First-principles data

According to PBEsol+DMFT, orthorhombic HfRhPtPd (Pmmm, orthorhombic) has a calculated band gap of 0.00 eV.

At the TM level, rhombohedral NaRb2TlF6 (R-3, rhombohedral) (-1.5% biaxial strain parallel to (0001)) shows a calculated band gap of 3.88 eV.

At the M05-2X level, theta-alumina (uniaxially strained by -0.5% along [010]) shows a calculated band gap of 10.27 eV. When unstrained Al2O3 (θ, C2/m) is measured, the band gap is 7.4 eV.

At the HSE06 level, orthorhombic Mn2SnS4 (Cmmm, orthorhombic) (sheared by +1.5% between the [010] and [100] axes) shows a calculated band gap of 1.52 eV.

At the r2SCAN50 level, tetragonal Cs2YbCl4 (I4/mmm, tetragonal) (+1.5% biaxial strain parallel to (001)) (remark: doubtful: the step to a band edge, which was taken from another method's bands, may not hold here) shows a calculated band gap of 6.93 eV.

At the HSE06 level, tetragonal CaNb2Ir2 (I4/mmm, tetragonal) shows a calculated band gap of 0.00 eV.

According to LDA, Al5P3BiSb (R3m) (+3.6% shear strain between [1-100] and [0001]) has a calculated band gap of 0.00 eV.

According to r2SCAN+rVV10, PbCdSn2Sb4 (I-4) (+1.6% biaxial strain in the (001) plane) has a calculated band gap of 0.00 eV.

At the PBEsol level, tetragonal Sc2SbTe (P4/mmm, tetragonal) shows a calculated band gap of 0.00 eV.

According to HSE06, CdIn2SiO6 (R3) (+2.25% biaxial strain in the (0001) plane, other dimensions held) has a calculated band gap of 2.68 eV.

According to HSE06, YTeH (P-6m2) (-3.6% uniaxial strain along [0001], other dimensions held) has a calculated band gap of 1.89 eV.

At the TASK level, CsAuSe2O8 (P-1) shows a calculated band gap of 2.54 eV.

According to HSE06, rhombohedral SrIn2PbCl6 (R3, rhombohedral) has a calculated band gap of 4.29 eV.

According to HSE06, tetragonal Al5As2Sb3 (I-4m2, tetragonal) (+1% biaxial strain parallel to (001)) has a calculated band gap of 1.41 eV.

At the HSE06 level, rhombohedral GeSiC2 (R3m, rhombohedral) (uniaxially strained by -0.5% along [0001]) shows a calculated band gap of 1.17 eV.

At the HSE06 level, rhombohedral MgZrN2 (R-3m, rhombohedral) (+2% biaxial strain parallel to (0001)) shows a calculated band gap of 2.08 eV.

At the ωB97X level, InFeB2O6 (R-3) (+2% uniaxial strain along [11-20]) (remark: not the ground state) shows a calculated band gap of 8.43 eV.

At the M06-HF level, rhombohedral MgZn3S2Se2 (R3m, rhombohedral) (+1% uniaxial deformation along [0001], cell otherwise fixed) shows a calculated band gap of 7.66 eV.

According to GW (G0W0 from r2SCAN), CsNa2CuS2 (I4/mmm) has a calculated band gap of 3.68 eV.

According to evGW0@PBEsol, beta-lithium antimonide (+2% biaxial strain parallel to (001)) has a calculated band gap of 1.21 eV. Measurements on unstrained Li3Sb (β, Fm-3m) find a band gap of 1.25 eV.

At the HSEsol level, Zr2Pd3Ag (P4mm) shows a calculated band gap of 0.00 eV.

At the HSEsol level, orthorhombic CaYSn2 (Amm2, orthorhombic) shows a calculated band gap of 0.00 eV.

At the LDA+U level, rhombohedral Mg4S3Te (R3m, rhombohedral) shows a calculated band gap of 1.11 eV.

According to HSE12s, VNbN2 (Pmm2) has a calculated band gap of 0.00 eV.

According to HISS, Ga3BP4 (R3m) has a calculated band gap of 1.96 eV.

According to PBEsol+D3(BJ), tetragonal Be5Se2Te3 (I-4m2, tetragonal) has a calculated band gap of 1.65 eV.

According to HSE06, monoclinic K2CaCl4 (C2/m, monoclinic) (+1% biaxial strain parallel to (010)) has a calculated band gap of 6.44 eV.

At the DD-r2SCANH level, rhombohedral LaAuO2 (R-3m, rhombohedral) (+1% biaxial strain parallel to (0001)) shows a calculated band gap of 4.36 eV.

At the HSE06+D3(BJ) level, orthorhombic InGaTe3 (Cmc21, orthorhombic) shows a calculated band gap of 0.92 eV.

At the r2SCAN+D3(BJ)-ATM+SOC level, tetragonal WPtAg (P4/nmm, tetragonal) (-1.2% biaxial strain parallel to (001)) shows a calculated band gap of 0.00 eV.

At the HSE06 level, γ-Sr2GeSe4 (-2.25% biaxial strain parallel to (001)) shows a calculated band gap of 2.60 eV. When unstrained Sr2GeSe4 (Ama2) is measured, the band gap is 2.0 eV (optical).

At the GW (G0W0 from HSE06) level, SiSe2 (I-42d) (on the lattice of SiS2) shows a calculated band gap of 2.77 eV. Experimentally, unstrained SiSe2 (phase not stated) has a band gap of 2.4 eV.